First-principles data

compound	symmetry	case	method	remark	result	measured
Zr3O	R-3c	-	r2SCAN+rVV10	-	net magnetic moment 0.00 μB/atom	-
CsAu2Bi2	I4/mmm	-	r2SCAN+rVV10	-	volume 30.6 Å³/atom	-
TbRuGa3	Pm-3m	N interstitial (N_i)	r2SCAN meta-GGA	4f moments left out	volume that one added N atom takes up 5.1 Å³; change of the cell's net moment with one N atom added 0.00 μB	-
Sr8LuHf7N16	C2/m	(12-1)-oriented surface	r2SCAN meta-GGA	-	surface energy 0.81 J/m2	-
SbTeI	P3m1	-	r2SCAN+D4	-	bulk modulus 20 GPa	-
LiNbO3-type ZnSnO3	R3c	Co interstitial (Co_i)	r2SCAN, against HSE06's band edges	-	defect's deepest level, from the nearer band edge 1.01 eV	-
Zn(BF4)F	C2/c	-	a hybrid's calculation of manganese's light (HSE06 ΔSCF on r2SCAN+U's structure, scaled to measurement)	-	energy of Mn²⁺'s emission 2.167 eV	-
Ag2HgSiS4	I-42m	-	derived from HSE06, and from the study of doping limits (r2SCAN, against HSE06's band edges)	-	span between the two doping limits 0.73 eV	-
pyrochlore La2Zr2O7	-	-	G0W0 with spin-orbit coupling	-	computed band gap 6.02 eV	-
Li2MgSnSe4	I-4	-	r2SCAN+rVV10	-	shear modulus 14 GPa; Young's modulus 37 GPa	-
MoB3	R-3m	-	a learned potential, quasi-harmonic to first order, on a structure that the potential relaxed and DFT didn't	-	thermal expansion along c at 300 K by a learned potential 5.6 10⁻⁶/K	-
MoPd12	Im-3	C interstitial (C_i)	r2SCAN meta-GGA	in a cell of 13 atoms	binding energy of one added C atom -0.90 eV; volume that one added C atom takes up 9.7 Å³	-
Rb2CuF5	P4/mmm	-	r2SCAN meta-GGA	-	volume 18.3 Å³/atom	-
ordered GeSe0.25S0.75	P-1	neutral S monovacancy (V_S)	r2SCAN meta-GGA	-	change of the net moment by a vacancy 0.00 μB	-
ReTe8Se7O32	P1	-	r2SCAN meta-GGA	the magnetic order is undecided	largest atomic moment 0.29 μB; magnetisation 0.02 T; lead of parallel spins over the best other order 0.0 meV per magnetic atom	-
HfCrB4	Cmmm	-	r2SCAN meta-GGA	-	net magnetic moment 0.00 μB/atom	-
Rb2GeTeO6	Imma	-	r2SCAN meta-GGA	-	volume 14.0 Å³/atom	-
CoPt4	I4/mmm	(105)-oriented surface	r2SCAN meta-GGA	-	surface energy 1.70 J/m2	-
Pd8Ga2P	C2/m	-	r2SCAN meta-GGA	-	formation energy -0.53 eV/atom	-
Ce2InO2	I4/mmm	(001)-oriented surface	r2SCAN meta-GGA	-	work function 3.69 eV	-
TaGa3	I4/mmm	-	r2SCAN meta-GGA	-	density 10.41 g/cm³; energy above competing phases 5 meV/atom; cohesive energy 4.32 eV/atom; states at Fermi level 0.16 per eV per atom	-
Sc6As2S	P-62m	(10-10)-oriented surface	r2SCAN meta-GGA	on (10−10), with the saddle 0.37 eV below the gas	barrier to splitting gaseous NH3 in r2SCAN 0.00 eV	-
Ga3O3N	Imm2	(001)-oriented surface	r2SCAN meta-GGA	may be polar	surface energy 1.74 J/m2	-
ZnRu2O6	P42/mnm	-	r2SCAN meta-GGA	-	shear modulus 78 GPa; Young's modulus 208 GPa	-
Li8AgTa7O24	P1	-	HSE06 hybrid DFT	-	computed band gap 1.54 eV	-
BiNiO4	I41md	-	HSE06 hybrid DFT	-	computed least direct gap 1.54 eV; density 7.89 g/cm³; energy above competing phases 185 meV/atom	-
La8P4S3	R-3m	-	r2SCAN+rVV10	-	volume 28.1 Å³/atom	-
KAlTe2	I4/mcm	-	HSE06 hybrid DFT	-	computed least direct gap 2.59 eV; computed band gap with spin-orbit coupling 2.33 eV; density 4.06 g/cm³; energy above competing phases 11 meV/atom	-
pyrochlore Lu2V2O7	-	-	r2SCAN+U+rVV10	-	largest atomic moment 0.83 μB; magnetisation 0.19 T; lead of parallel spins over the best other order 6 meV per magnetic atom	ordered moment = 0.97 μB (powder, for V, 5 K, SQUID saturation moment per V), net moment = 0.176 μB/atom (at 5 K, by magnetisation measurements, on a polycrystal)
AgMg2GaS4	I-42m	-	G₀W₀@r2SCAN (with r2SCAN's spin-orbit coupling added)	-	computed least direct gap by G0W0 with spin-orbit coupling 3.80 eV; computed excess of the least direct gap over the band gap by G0W0 with spin-orbit coupling 0.10 eV	-
Li7Mo12S16	P1	-	r2SCAN meta-GGA	-	bulk modulus 68 GPa	-
Tl4PbTe3	I4/mcm	-	r2SCAN+rVV10	-	formation energy -0.39 eV/atom	-